Calculated properties

(110) cubic gallium monophosphide surface, 9.6 Å slab | PBE+D3(BJ) | VBM depth below vacuum 5.3 eV; vs lab value: ionisation energy 6.01 eV ((110) face)
Cd2V2O7 (space group C2/m), (110) surface, 16.3 Å film | PBEsol | VBM depth below vacuum 7.2 eV
(001) Na<sub>2</sub>CdSnS<sub>4</sub> surface (space group I-42m), 9.9 Å slab | PBE | VBM depth below vacuum 6.0 eV
hexagonal diamond Si (space group P63/mmc), (10-10) surface, 10.0 Å film, hydrogen-capped | PBE | VBM depth below vacuum 4.5 eV